DFT results

| compound | symmetry | case | theory | remark | result | measured |
|---|---|---|---|---|---|---|
| AsAt3 | R-3 | at 3 gigapascals | PBEsol | - | theoretical smallest direct gap 1.331 eV | - |
| LaInTe2 | R3m | under uniaxial strain of +1% in the [11-20] direction | PBEsol | doubtful | static dielectric constant κ 27.2 | - |
| Pd2AgZn | Fm-3m | - | MS2 | - | electronic density of states near the Fermi level (within about 0.2 eV) 0.177 states/eV per atom; Fermi velocity averaged over the Fermi surface 9.902 10⁵ m/s | - |
| SrO2 | Cmcm | +1.5% uniaxial strain along [001] | HSEsol | - | theoretical E_gap 4.34 eV | - |
| Ti3Mo3AgCu | R3 | - | HSE06 | - | enthalpy of formation 0.15 eV per atom | - |
| Pd5Zn | Cmmm | - | PBEsol | - | lowest ω_opt(Γ) (< 0 if imaginary) 124.6 cm-1 | - |
| 4H-ZnS | P6_3mc | under uniaxial strain of -0.5% in the [0001] direction | Stillinger-Weber (force field) | - | energy relative to the unstrained structure 0.087 meV per atom; applied uniaxial stress (σ > 0 for tension) -0.354 GPa | - |
| Mg4CdSe5 | R3m | - | PBEsol | - | compression modulus 49 GPa | - |
| CuAg | P-6m2 | - | PET-OMAD-S (machine-learned potential) | - | G_VRH 42.24 GPa; Young's modulus E in the Hill approximation 114.5 GPa; elastic stiffness coefficient c11 189.0 GPa; elastic stiffness coefficient c12 116.8 GPa; elastic stiffness coefficient c13 89.13 GPa; elastic stiffness coefficient c33 215.2 GPa | - |
| rock salt KCl | Fm-3m | - | LDA | without LO-TO splitting | highest Γ-point phonon frequency 163 cm-1 | highest zone-centre phonon = 145.4 cm⁻¹ |
| Y2NS | P6_3/mmc | - | r2SCAN | - | mass per unit volume 5.205 g/cc; ⟨d_NN⟩ 2.542 Å; unit cell dimension a 3.608 Å; unit cell dimension c 12.67 Å; average nearest-neighbor distance at the 3-coordinate Y site 2.456 Å | - |
| TlSrBr3 | R3c | - | LDA | - | direction-averaged hole mass m_h (harmonic mean) 1.739 mₑ | - |
| Ti2Ni2InSb | I-42d | - | WC | - | V/N 17.0 Å^3/atom | - |
| Rb2NbO3F | I4mm | - | HSEsol | - | theoretical smallest direct gap 3.835 eV | - |
| InAl3Ga2N6 | Cm | - | r2SCAN | - | theoretical E_gap 2.93 eV | - |
| Ni2Ge2STe3 | R3m | - | MACE-MPA-0 (machine-learned potential) | doubtful: it relaxed to a cell whose proportions differ from the given one's by over 8% | enthalpy of formation -0.13 eV per atom | - |